DFT results

SevenNet-l3i5 (machine-learned potential) run on tetragonal CsO2, +1% equibiaxial strain in (001) (remark: without LO-TO splitting) finished: top zone-centre optical mode = 1108 1/cm [measured: unstrained CsO2 (I4/mmm): highest zone-centre phonon 1136 cm⁻¹ (single crystal, Raman)]
r²SCAN run on tetragonal Ti3Hf2N5 (I4/mmm) finished: density of electronic states g(E) within roughly 0.2 eV on either side of the Fermi level = 0.363 states/eV per atom
GGA-PBE run on HfAlB4 (Pmmm) finished: volume per atom = 9 Å^3/atom
PBEsol+D3 run on γ-Si3N4 (remark: doubtful) finished: hole effective mass m_h* harmonically averaged over directions = 0.740 mₑ
GGA-PBEsol run on trigonal AlIn2N3 (P-3m1), uniaxial [11-20] strain of -1.2% finished: cell length a = 3.149 Å, unit cell dimension c = 15.62 Å, crystal density = 7.457 g/cm3, average nearest-neighbor distance = 2.202 Å, distance from nitrogen to the closest atom in its first coordination shell = 2.101 Å, maximum distance from N to its first-shell neighbors = 2.319 Å
GGA-PBEsol run on rhombohedral AlYO3 (R-3c), uniaxial [0001] strain of +1% finished: wavenumber of the lowest-lying optical phonon at the Brillouin zone centre (negative if imaginary) = -41.67 1/cm, ε_∞ (isotropic average) = 4.278 [measured: unstrained AlYO3 (orthorhombic distorted perovskite (Pbnm), Pnma): electronic permittivity 3.7 (single crystal, along c, 300 K, spectroscopic ellipsometry)]
CHGNet 0.3.0+D3(BJ) (machine-learned potential) run on Si3GeN4SeO (P1), -1.5% biaxial strain in the (100) plane finished: energy relative to the unstrained structure = 3.943 meV/atom, average in-plane normal stress (+ tensile, − compressive) = -3.199 GPa
MACE-MPA-0+D3(BJ) (machine-learned potential) run on wurtzite GaN (P63mc), -1.5% equibiaxial strain in (11-20) (remark: without LO-TO splitting) finished: top zone-centre optical mode = 693 1/cm [measured: unstrained GaN (P63mc): highest zone-centre phonon 692 cm⁻¹ (300 K, inelastic x-ray scattering)]
GGA-PBEsol run on cubic FeMnLa2O6 (Fm-3m) finished: magnetic moment per atom = 0.7 Bohr magnetons per atom
GGA-PBEsol run on rhombohedral TiZr2Hf2N5 (R-3m) finished: crystal density = 9.787 g/cm3, average nearest-neighbor distance = 2.220 Å, cell length a = 3.161 Å, unit cell dimension c = 38.67 Å, Ti-site bond length averaged over the 6 nearest neighbours = 2.178 Å
r²SCAN run on AgCu2Al (F-43m), on the lattice of AgCu2Sn finished: density of electronic states g(E) within roughly 0.2 eV on either side of the Fermi level = 0.280 states/eV per atom, ⟨v_F⟩ = 12.48 10⁵ m/s
PET-OMAD-S (machine-learned potential) run on rhombohedral AlGaN2 (R3m) finished: volume per atom = 11 Å^3/atom